First-principles data

[PBE+D3] RbLi3O2 (P-3m1) (remark: doubtful: it includes the strain energy of another functional's geometry): formation enthalpy = -1.41 eV/atom
[revPBE] gahnite (ZnAl2O4) (remark: doubtful): hole conductivity effective mass (directional harmonic mean) = 0.887 mₑ
[PBE] InN (F-43m), (001) in-plane biaxial strain of -4.5% (remark: without LO-TO splitting): highest phonon wavenumber at q = 0 (without LO–TO splitting) = 485 cm-1 [experiment: InN (F-43m): highest zone-centre phonon 457 cm⁻¹ (film, Raman scattering)]
[PET-OMat-S (machine-learned potential)] TaCrC2 (R-3m) (remark: without LO-TO splitting): highest phonon wavenumber at q = 0 (without LO–TO splitting) = 657 cm-1
[PBEsol] NbH (I4/mmm), (001) in-plane biaxial strain of +0.75% (remark: without LO-TO splitting): highest phonon wavenumber at q = 0 (without LO–TO splitting) = 1738 cm-1
[PET-OMAD-S (machine-learned potential)] Ca2ZnP2 (I4/mmm): wavenumber of the lowest-lying optical phonon at the Brillouin zone centre (negative if imaginary) = 69.88 cm-1
[PBEsol] Mg2Pb (Fm-3m) (remark: doubtful: the k-mesh, or the interpolation on it, may be too coarse): electronic DOS in a window of about ±0.2 eV centered on the Fermi energy = 0.106 states/eV per atom
[LDA] Ag3Sb (Pmm2), +0.8% uniaxial strain along [100]: electronic DOS in a window of about ±0.2 eV centered on the Fermi energy = 0.265 states/eV per atom, ⟨vF⟩ = 9.479 10⁵ m/s, elastic strain energy = 0.364 meV atom⁻¹, uniaxial normal stress (compression negative) = 0.603 GPa
[PBEsol] Ta2W3C2N3 (P3m1), (0001) in-plane biaxial strain of +0.5%: volume = 10.5 Å3/atom
[WC] AsCuS2 (P3m1): formation enthalpy = -0.22 eV/atom
[PBEsol] GeC (P3m1): formation enthalpy = 0.36 eV/atom
[AM05] Co2Pd3Si10 (I4/mmm), (001) in-plane biaxial strain of +1.6%: electronic DOS in a window of about ±0.4 eV centered on the Fermi energy = 0.248 states/eV per atom